## EuK2SiSe5 (P2_1/c)
r²SCAN0 results
cell volume per atom: 28.9 A^3/atom
observed: volume = 28.44 Å³/atom (171 K, diffraction)